Q: What does Boltzmann equation in the hybrid HSE06 give for PbVO₃ (lead vanadium oxide) (P4mm, no. 99) (remark: without scattering by spins)?
A: The ratio of the best direction's lattice thermal conductivity to the worst's at 300 K by the Boltzmann equation in HSE06 is 1.90, the lattice thermal conductivity in its worst direction at 300 K by the Boltzmann equation in HSE06 is 6.82 W/(m K), the mean lattice thermal conductivity at 300 K by the Boltzmann equation in HSE06 is 10.92 W/(m K) and the mean lattice thermal conductivity in HSE06 at 300 K in grains of 50 nm is 4.9 W/(m K).

Task: estimate the Boltzmann equation in r2SCAN result for lanthanum heptatantalate (P6̄c2, no. 188).
Answer: share of the lattice thermal conductivity that is tunnelling between modes at 300 K by the Boltzmann equation in r2SCAN 35.79 % and mean width of the phonons, as a share of their frequency, at 300 K by the Boltzmann equation in r2SCAN 6.76 %

Task: estimate the r2SCAN result for Sr₃TiTa₄O₁₅ (strontium titanium tantalum oxide) (Pc, no. 7).
Answer: volume 13 Å³ per atom

Q: What does r2SCAN give for a (1 0 0) slab of chromatite (calcium chromate) (without spin polarization)?
A: The surface energy is 0.4 J/m².

Q: What does r2SCAN give for a (1 0 0) slab of Na₅Gd₄Si₄O₁₆F (I4̄, no. 82)?
A: The ionization potential is 5.0 eV.

Q: What does r2SCAN give for lanthanum oxybromide (P4/nmm, no. 129)?
A: The calculated band gap is 4.3 eV.
Experimentally, it has a band gap of 5.35 eV (powder, diffuse reflectance).

Task: estimate the r2SCAN result for ScIn₃S₆ (scandium indium sulfide) (R3, no. 146).
Answer: lattice thermal conductivity along a at 300 K by the Boltzmann equation in r2SCAN 2.61 W/(m K), lattice thermal conductivity along b at 300 K by the Boltzmann equation in r2SCAN 2.61 W/(m K), lattice thermal conductivity along c at 300 K by the Boltzmann equation in r2SCAN 3.09 W/(m K), free path beyond which half of the heat is carried at 300 K by the Boltzmann equation in r2SCAN 57.2 nm, mean lattice thermal conductivity with one isotope of each element at 300 K by the Boltzmann equation in r2SCAN 2.77 W/(m K) and share of the heat-carrying phonons' scattering that is by four-phonon collisions at 300 K by the Boltzmann equation in r2SCAN 6.9 %

Q: What does HSE06 give for Suzuki-type Na₆MgCl₈?
A: The lattice thermal conductivity in its best direction at 300 K by the Boltzmann equation in HSE06 is 1.22 W/(m K).

Task: estimate the r2SCAN+U result for Ca₂MnTiO₆ (calcium manganese titanium oxide) (P2₁/c, no. 14).
Answer: density 4.32 g/cm³ and energy above competing phases -7 meV/atom

Q: What does r2SCAN give for Ni₂GaO₄ (nickel gallium oxide) (Fd3̄m, no. 227)?
A: The formation energy is -1.5 eV per atom.

Task: estimate the Meep, on r2SCAN+rVV10 result for chalcopyrite MgSnSb₂ (gap: own, wavelength: 193, period: 100, width: 30, height: 150).
Answer: wire-grid extinction ratio at 193 nm 11.5 dB and wire-grid transmittance at 193 nm 28 %

Task: estimate the r2SCAN result for a (1 1 2) slab of W₅Ge₃ (tungsten germanide) (I4/mcm, no. 140).
Answer: work function 4.3 eV